Al₂CuPtRu₂ in P4/mmm, Pd_Pt, 1 in 4 by GGA-PBEsol => density of states within about 0.4 eV of the Fermi level 0.817 states/eV per atom
Sb₂SiY₄ in I-42d, As_Sb, 1 in 8 by HSE => substitution energy -0.49 eV
Ge₆Ti₂V in C222, (001) surface, 20.0 Å film by r²SCAN => density of states within about 0.2 eV of the Fermi level 0.516 states/eV per atom
2H-Te₂W by TASK => calculated widest gap near the Fermi level 1.146 eV, calculated gap between filled and empty levels 1.146 eV; vs expt.: Te2W (1T' monolayer, Pmn21): band gap = 0.06 eV (monolayer, film, doped, ARPES)